compound & symmetry & case & method & remark & result & measured \\
\hline
Y$_2$SrSe$_2$S$_2$ & P2/m, monoclinic & superlattice with 1/1 periodicity & hybrid DFT (HSE06) & - & average distance between Se and its 4 nearest neighbours 2.941 Å; average distance between S and its 4 nearest neighbours 2.790 Å & - \\
Si & P4$_3$2$_1$2, tetragonal & - & TPSS & - & 50th-percentile optical transition energy 2.928 eV & - \\
Ni$_2$SrBaS$_6$ & P$\bar{3}$m1, trigonal & superlattice with 2/2 periodicity & r²SCAN+rVV10 & - & V/N 20.6 Å^3/atom & - \\
Ru$_2$ZrGe$_2$ & I4/mmm, tetragonal & - & rMS-RPBEl & doubtful: it includes the strain energy of another functional's geometry & formation energy -0.52 eV atom⁻¹ & - \\
RhIrV$_2$ & Cmmm, orthorhombic & superlattice with 2/2 periodicity & vdW-DF-cx & doubtful: it includes the strain energy of another functional's geometry & formation energy -0.47 eV atom⁻¹ & - \\
GeS2 & P21/c & - & MACE-MPA-0+D3(BJ) (machine-learned potential) & doubtful: it relaxed to a cell whose proportions differ from the given one's by over 8% & formation energy -0.41 eV atom⁻¹ & GeS2 (phase not stated): formation enthalpy -125.4 kJ/mol (298 K) \\
NiCoMn$_2$Si$_2$ & Pmc2$_1$, orthorhombic & superlattice with 1/1 periodicity & PET-OMat-S (machine-learned potential) & - & formation energy -0.48 eV atom⁻¹ & - \\
TiMoS2Te2 & P3m1 & - & r²SCAN+rVV10 & - & ρ 5.720 g cm⁻³; mean nearest-neighbour distance 2.533 Å; lattice parameter a 3.439 Å; unit-cell parameter c 13.13 Å; average distance between Te and its 3 nearest neighbours 2.752 Å & - \\
CoRu$_2$Sc$_3$ & Cmmm, orthorhombic & - & DFT-PBEsol & - & V/N 15.4 Å^3/atom & - \\
PbSnW$_6$ & Pm$\bar{3}$, cubic & superlattice with 1/1 periodicity & AM05 & - & formation energy 0.55 eV atom⁻¹ & - \\
TaFe2Pt & P4/mmm & - & PET-OMat-S (machine-learned potential) & - & incompressibility 94 GPa & - \\
Ti6TlInN2 & P4/mmm & 1 + 1 superlattice & PET-OMat-S (machine-learned potential) & - & Voigt–Reuss–Hill shear modulus 39.01 GPa; aggregate Young's modulus Y (VRH) 107.0 GPa; isotropic Poisson ratio (VRH) 0.372; longitudinal sound velocity v$_l$ (polycrystalline) 5.210 km/s; transverse elastic wave velocity in the polycrystal 2.350 km/s; Debye temperature from elastic constants 320.6 K & - \\
delafossite AlAgO$_2$ & R$\bar{3}$m, rhombohedral & - & AK13 & doubtful & harmonic average of the effective mass of holes over crystal directions 1.220 m0 & - \\
zinc-blende GaN & F-43m & - & DFT (r2SCAN) & - & lattice parameter a 4.506 Å; ρ 6.077 g cm⁻³; mean nearest-neighbour distance 1.951 Å; average distance between Ga and its 4 nearest neighbours 1.951 Å & a = 4.52 Å (3C, 298 K), density 6.095 g/cm³ (zincblende) \\
C15 V$_2$Ta & Fd$\bar{3}$m, cubic & - & PET-MAD-S 1.6 (machine-learned potential) & - & V/N 14.9 Å^3/atom & volume 15.29 Å³/atom (diffraction) \\
Lu$_2$La$_2$Ge$_2$O & I4/mmm, tetragonal & - & DFT-PBEsol & - & V/N 22.6 Å^3/atom & - \\
monoclinic Pb3SnSeSTe2 & Cm, monoclinic & 1 + 1 superlattice & DFT (r2SCAN) & - & V/N 31.2 Å^3/atom & - \\
InSb$_2$Se & - & two-dimensional structure, bilayer, one layer rotated by 180°, Sb directly above Se & r²SCAN+D3(BJ) & doubtful & binding energy per unit area between the two layers 0.317 J/m2 & - \\
SnMg$_2$GeO$_6$ & C2/m, monoclinic & superlattice with 1/1 periodicity & MS0 & doubtful & harmonic average of the effective mass of holes over crystal directions 2.153 m0 & - \\
Zn$_2$Ni$_2$SrBaSi$_2$Ge$_2$ & P2, monoclinic & superlattice with 2/2 periodicity & DFT (r2SCAN) & - & ρ 5.956 g cm⁻³; mean nearest-neighbour distance 2.606 Å; lattice parameter a 5.990 Å; b-axis lattice constant 12.08 Å; unit-cell parameter c 5.993 Å; conventional unit cell angle β 119.9 ° & - \\
L12 TiPd3 & Pm-3m & - & PET-OMAD-S (machine-learned potential) & - & V/N 14.5 Å^3/atom & volume 13.94 Å³/atom (diffraction) \\
Ag2ZnCdInGa & Pm & 1 + 1 superlattice & r²SCAN+SOC & - & density of electronic states g(E) within roughly 0.4 eV on either side of the Fermi level 0.293 states/eV per atom & - \\
AlHfTi$_6$ & P$\bar{3}$m1, trigonal & superlattice with 2/2 periodicity & AM05 & - & computed energy gap 0.00 eV & - \\
Ti6AgAu & F4132 & 2 + 2 superlattice & rSCAN & - & density of electronic states g(E) within roughly 0.4 eV on either side of the Fermi level 1.085 states/eV per atom & - \\